Measurements on bulk InSe (P63/mmc) find a band gap of 1.34 eV (12 K, photoluminescence). According to PBE+D4, a 2D sheet of β-InSe (1 layer) has a theoretical bandgap energy of 1.62 eV. At the r2SCAN+SOC level, B₆N₃Sb₂P (P31m, #157) shows a cell volume per atom of 10.8 Å³ per atom. At the LAK level, HfTiB₄ (P6/mmm, #191) shows an average DOS within approximately ±0.4 eV of the Fermi level of 0.123 states/eV per atom. According to optB88-vdW, a Sr-on-La substitution in 2H-LaBr₂ (1 in 8) (remark: doubtful) has an average DOS within approximately ±0.4 eV of the Fermi level of 0.812 states/eV per atom. According to LDA, a neutral Ca self-interstitial in CaMg₁₄Nb (P-6m2, #187) (48-atom cell) has an average DOS within approximately ±0.4 eV of the Fermi level of 0.599 states/eV per atom. According to PBE, a (0001) thin film of FeCo₂ (about 12 Å thick ({111} on the underlying cubic axes), with Ir for the outermost Co) has an average DOS within approximately ±0.2 eV of the Fermi level of 1.302 states/eV per atom, a degree of spin polarisation around EF of 6.80 % and a largest local spin magnetic moment μ_spin of 2.102 Bohr magnetons. At the PBEsol level, TaNbV₂O₁₀ (P1, #1) (remark: doubtful) shows a direction-averaged hole mass mh (harmonic mean) of 2.126 m_0. According to PET-MAD-S 1.6 (machine-learned potential), a neutral Sb vacancy (site 2 of 7) in Ga4Al3Sb7 (Cm) (42-atom cell, from the pure elements) has a ΔEf of 3.60 eV. According to PBE, Cu substituting for Co in fluorite-type CoSi2 (Fm-3m) (1 in 8) has a substitution energy E_sub of 1.39 eV. At the r2SCAN level, the (11-20) surface of GaAl₂PAs₂ (P3m1, #156) (5.9 Å film) shows an electron affinity of 5.02 eV. At the PBEsol level, a F-on-O substitution (site 1 of 2) in gamma-Li₂BeSiO₄ (6.25% F) shows a cell length a of 6.936 angstrom, a b-axis length of 6.992 angstrom, a unit-cell parameter c of 6.118 angstrom, a mean dopant-site bond length (CN = 2) of 1.725 angstrom and a change in average atomic volume of 2.261 %. According to LDA, Fe3RuZn2Ge2 (I4mm) (remark: doubtful: it includes the strain energy of another functional's geometry) has a mixing energy relative to Ru₂ZnGe and Fe₂ZnGe in the P4/mmm structure of 23.78 meV/atom. According to rVV10, a 2D sheet of MoSeTe (P3m1, #156) (4 layers) (remark: doubtful) has a work function φ of 4.22 eV. According to RPBE, a sheet of Pt2TeSSe2 (remark: doubtful) has an ionisation energy of 5.13 eV. According to PBE, antiperovskite Sr₃PbO has a theoretical bandgap energy of 0.00 eV. At the r2SCAN+SOC level, the (110) surface of PbBi (P4/mmm, #123) (10.0 Å film) shows a theoretical bandgap energy of 0.00 eV. According to PET-MAD-S 1.6 (machine-learned potential), the (11-20) surface of Ga₃P₂Sb (P3m1, #156) (6.0 Å film) has a surface formation energy of 0.68 J/m^2. According to r2SCAN+SOC, the (100) surface of Y₂ScInN₄ (I4/mmm, #139) (11.9 Å film) (remark: doubtful: it includes the strain energy of another functional's geometry) has a surface formation energy of 1.04 J/m^2. At the r2SCAN level, the (100) surface of Sc4YN5 (C2/m) (14.1 Å film) shows a surface formation energy of 3.12 J/m^2. At the PBEsol level, the (11-20) surface of Ga₂NP (P3m1, #156) (7.0 Å film) shows a theoretical Eg^dir of 1.091 eV. According to PET-OMAD-S (machine-learned potential), Y₉Sc₂InN₁₂ (C2/m, #12) has a GH of 115.8 GPa, a polycrystalline Young's modulus (Hill) of 282.9 GPa, a highest zone-center phonon frequency of the computed cell of 580.1 cm-1, a mixing energy relative to Y₃ScN₄ and Y₃InN₄ in the R-3m structure of 5.442 meV/atom, a Voigt-Reuss-Hill Poisson ratio ν_VRH of 0.221 and an aggregate compressional wave velocity VP of 7.364 km/s. According to PBE, the (11-20) surface of TaAl (P-6m2, #187) (7.3 Å film) has an average DOS within approximately ±0.2 eV of the Fermi level of 0.667 states/eV per atom. According to PBEsol, the (010) surface of SnSi₅ (Imm2, #44) (11.9 Å film, hydrogen-capped) has a surface formation energy with respect to the bulk and H₂ molecules of 0.187 J/m^2. According to HSE06, Li₆VCl₈ Suzuki phase has a theoretical HOMO-LUMO gap of 4.439 eV and a largest local spin magnetic moment μ_spin of 2.655 Bohr magnetons.